B2 CoAl
functional: DFT (PBE)
density of states within about 0.2 eV of the Fermi level: 0.447 states/eV per atom
mean Fermi velocity: 3.082 10⁵ m/s
Drude plasma energy (mean over directions): 3.936 eV
resistivity times mean free path, ρλ (mean over directions): 17.32 10⁻¹⁶ Ω m²

AlB2-type ScB$_2$, +1.5% shear, axes [11$\bar{2}$0] and [0001]
functional: DFT (PBE)
density of states within about 0.2 eV of the Fermi level: 0.304 states/eV per atom
mean Fermi velocity: 6.027 10⁵ m/s

beta-Sn, +0.8% isotropic strain within the (001) plane
functional: DFT (PBE)
density of states within about 0.2 eV of the Fermi level: 0.472 states/eV per atom
mean Fermi velocity: 12.96 10⁵ m/s

LaAl2Ge2 (P-3m1), -1% uniaxial strain along [0001]
functional: DFT (PBEsol)
density of states within about 0.2 eV of the Fermi level: 0.363 states/eV per atom
Drude plasma energy (mean over directions): 4.405 eV
Drude plasma energy (in the basal plane): 5.206 eV
Drude plasma energy (along c): 2.005 eV
resistivity times mean free path, ρλ (mean over directions): 17.77 10⁻¹⁶ Ω m²
resistivity times mean free path, ρλ (in the basal plane): 13.07 10⁻¹⁶ Ω m²

fcc Ir (Fm-3m)
functional: DFT (PBE)
density of states within about 0.2 eV of the Fermi level: 0.973 states/eV per atom
mean Fermi velocity: 7.541 10⁵ m/s

ordered Hf$_{0.75}$Zr$_{0.25}$N (Pm$\bar{3}$m, cubic)
functional: LDA (VWN)
density of states within about 0.2 eV of the Fermi level: 0.311 states/eV per atom

W2IrPt (Pmm2)
functional: r2SCAN meta-GGA
density of states within about 0.2 eV of the Fermi level: 0.448 states/eV per atom
mean Fermi velocity: 5.832 10⁵ m/s
shear modulus (Hill average): 191.6 GPa
Young's modulus (Hill average): 484.2 GPa
Drude plasma energy (mean over directions): 5.503 eV
resistivity times mean free path, ρλ (mean over directions): 10.41 10⁻¹⁶ Ω m²

L12 ScAl3 (Pm-3m), on the lattice of ScGa3
functional: DFT (PBEsol)
density of states within about 0.2 eV of the Fermi level: 0.319 states/eV per atom

Na (Im$\bar{3}$m, cubic), pressurized to 6 GPa
functional: DFT (PBEsol)
density of states within about 0.2 eV of the Fermi level: 0.371 states/eV per atom
mean Fermi velocity: 11.59 10⁵ m/s
shear modulus (Hill average): 5.58 GPa
Young's modulus (Hill average): 15.67 GPa
elastic constant C11: 29.17 GPa
elastic constant C12: 25.80 GPa
experiment: Na (Im-3m) at ambient pressure: C12 = 6.22 GPa (single crystal, 299 K, low reliability); Na (bcc, Im-3m) at ambient pressure: shear modulus = 2.53 GPa (298 K), Young's modulus = 6.8 GPa; Na (cubic, Im-3m) at ambient pressure: C11 = 7.39 GPa (single crystal, 299 K)

WVGe$_2$Si$_2$ (P4/mmm, tetragonal)
functional: PBE+SOC
density of states within about 0.2 eV of the Fermi level: 0.320 states/eV per atom

Ag (Fm-3m), +1.5% biaxial strain in the (001) plane
functional: DFT (PBEsol)
density of states within about 0.2 eV of the Fermi level: 0.265 states/eV per atom
mean Fermi velocity: 14.09 10⁵ m/s
Drude plasma energy (mean over directions): 9.176 eV
Drude plasma energy (in the basal plane): 9.184 eV
Drude plasma energy (along c): 9.160 eV
resistivity times mean free path, ρλ (mean over directions): 8.373 10⁻¹⁶ Ω m²
experiment: unstrained Ag (Fm-3m): plasma energy = 9.2 eV (Drude plasma energy), plasma energy = 9.12 eV (Drude model), plasma energy = 9 eV (approximate, Drude plasma energy)

epsilon-HfH2 (I4/mmm), +1.6% biaxial strain in the (001) plane
functional: RPBE
density of states within about 0.2 eV of the Fermi level: 0.166 states/eV per atom
mean Fermi velocity: 5.088 10⁵ m/s
energy relative to the unstrained cell: 2.110 meV/atom
mean in-plane stress, positive in tension: 2.863 GPa

W (Im$\bar{3}$m, cubic), (001)-plane biaxial strain: -3%, cell clamped out of plane
functional: r2SCAN meta-GGA
density of states within about 0.2 eV of the Fermi level: 0.402 states/eV per atom
mean Fermi velocity: 9.101 10⁵ m/s
Drude plasma energy (mean over directions): 8.191 eV
Drude plasma energy (in the basal plane): 8.257 eV
Drude plasma energy (along c): 8.057 eV
resistivity times mean free path, ρλ (mean over directions): 7.795 10⁻¹⁶ Ω m²
experiment: W (Im-3m): product of resistivity and mean free path = 10.1 10⁻¹⁶ Ω m² (film, by Fuchs' model, Fuchs-Sondheimer fit of resistivity against thickness); unstrained W (Im-3m): plasma energy = 6.4 eV, plasma energy = 6.2 eV (295 K, Drude fit)

AuBr (Cmcm, orthorhombic)
functional: DFT (PBEsol)
density of states within about 0.2 eV of the Fermi level: 0.207 states/eV per atom
mean Fermi velocity: 3.672 10⁵ m/s

ZnPt (P$\bar{6}$m2, hexagonal), using the LiPt cell parameters
functional: DFT (PBEsol)
density of states within about 0.2 eV of the Fermi level: 0.504 states/eV per atom
mean Fermi velocity: 7.090 10⁵ m/s
Drude plasma energy (mean over directions): 8.083 eV
Drude plasma energy (in the basal plane): 7.353 eV
Drude plasma energy (along c): 9.375 eV
resistivity times mean free path, ρλ (mean over directions): 6.909 10⁻¹⁶ Ω m²

L12 YIn$_3$, -1.5% isotropic strain within the (001) plane
functional: r2SCAN meta-GGA
density of states within about 0.2 eV of the Fermi level: 0.427 states/eV per atom
Drude plasma energy (mean over directions): 6.537 eV
Drude plasma energy (in the basal plane): 6.671 eV
Drude plasma energy (along c): 6.261 eV
resistivity times mean free path, ρλ (mean over directions): 11.33 10⁻¹⁶ Ω m²
resistivity times mean free path, ρλ (in the basal plane): 10.89 10⁻¹⁶ Ω m²

RuWMo$_2$ (Fm$\bar{3}$m, cubic), using the NbWMo$_2$ cell parameters
functional: DFT (PBE)
density of states within about 0.2 eV of the Fermi level: 1.379 states/eV per atom
mean Fermi velocity: 3.366 10⁵ m/s

B1 TaC, pressurized to 2.5 GPa
functional: DFT (PBE)
density of states within about 0.2 eV of the Fermi level: 0.309 states/eV per atom
mean Fermi velocity: 9.710 10⁵ m/s

NbWGe$_4$ (P4/mmm, tetragonal), using the VWGe$_4$ cell parameters
functional: DFT (PBE)
density of states within about 0.2 eV of the Fermi level: 0.294 states/eV per atom

LiPb$_2$Sn (Fm$\bar{3}$m, cubic)
functional: rev-vdW-DF2
density of states within about 0.2 eV of the Fermi level: 0.632 states/eV per atom
mean Fermi velocity: 7.483 10⁵ m/s

δ-AuSn, (11$\bar{2}$0)-plane biaxial strain: +1.6%, cell clamped out of plane
functional: r2SCAN meta-GGA
density of states within about 0.2 eV of the Fermi level: 0.325 states/eV per atom
mean Fermi velocity: 11.86 10⁵ m/s
Drude plasma energy (mean over directions): 7.340 eV
resistivity times mean free path, ρλ (mean over directions): 11.32 10⁻¹⁶ Ω m²
mean in-plane stress, positive in tension: 2.762 GPa

B2 YAu (Pm-3m)
functional: DFT (PBEsol)
density of states within about 0.2 eV of the Fermi level: 0.603 states/eV per atom
mean Fermi velocity: 6.094 10⁵ m/s
Drude plasma energy (mean over directions): 5.376 eV
resistivity times mean free path, ρλ (mean over directions): 11.78 10⁻¹⁶ Ω m²

TaRuAl$_2$ (I$\bar{4}$m2, tetragonal)
functional: r2SCAN meta-GGA
density of states within about 0.2 eV of the Fermi level: 0.413 states/eV per atom
mean Fermi velocity: 4.776 10⁵ m/s
Drude plasma energy (mean over directions): 4.336 eV
Drude plasma energy (in the basal plane): 3.055 eV
Drude plasma energy (along c): 6.144 eV
resistivity times mean free path, ρλ (mean over directions): 13.98 10⁻¹⁶ Ω m²

In$_2$AlN$_2$Sb (I$\bar{4}$m2, tetragonal)
functional: DFT-LDA
density of states within about 0.2 eV of the Fermi level: 0.310 states/eV per atom

SrCd (Pm$\bar{3}$m, cubic), +3.38% shear, axes [001] and [110]
functional: DFT (PBE)
density of states within about 0.2 eV of the Fermi level: 0.685 states/eV per atom
mean Fermi velocity: 5.742 10⁵ m/s

AlCu (P6$_3$/mmc, hexagonal), using the SnCu cell parameters
functional: r2SCAN meta-GGA
density of states within about 0.2 eV of the Fermi level: 0.482 states/eV per atom
mean Fermi velocity: 9.579 10⁵ m/s

MgAgBi (F$\bar{4}$3m, cubic)
functional: DFT-LDA
density of states within about 0.2 eV of the Fermi level: 0.207 states/eV per atom
mean Fermi velocity: 8.518 10⁵ m/s

WMoGe (R3m, rhombohedral)
functional: PW91
density of states within about 0.2 eV of the Fermi level: 0.561 states/eV per atom
mean Fermi velocity: 3.561 10⁵ m/s

Os (P6$_3$/mmc, hexagonal), +0.75% shear, axes [0001] and [1$\bar{1}$00]
functional: r2SCAN meta-GGA
density of states within about 0.2 eV of the Fermi level: 0.574 states/eV per atom
mean Fermi velocity: 8.190 10⁵ m/s
Drude plasma energy (mean over directions): 8.627 eV
resistivity times mean free path, ρλ (mean over directions): 5.557 10⁻¹⁶ Ω m²
energy relative to the unstrained cell: 0.664 meV/atom
shear stress: 2.024 GPa

rock salt NbC (Fm$\bar{3}$m, cubic), +1.6% isotropic strain within the (001) plane
functional: revPBE
density of states within about 0.2 eV of the Fermi level: 0.388 states/eV per atom
mean Fermi velocity: 7.760 10⁵ m/s
energy relative to the unstrained cell: 11.16 meV/atom
mean in-plane stress, positive in tension: 9.927 GPa

NiCuAl$_2$ (P4/mmm, tetragonal)
functional: DFT (PBEsol)
density of states within about 0.2 eV of the Fermi level: 0.223 states/eV per atom
mean Fermi velocity: 9.326 10⁵ m/s
shear modulus (Hill average): 69.40 GPa
Young's modulus (Hill average): 180.7 GPa
elastic constant C11: 200.2 GPa
elastic constant C12: 128.1 GPa

Li2RhIn (F-43m)
functional: SCAN
density of states within about 0.2 eV of the Fermi level: 0.334 states/eV per atom
mean Fermi velocity: 8.021 10⁵ m/s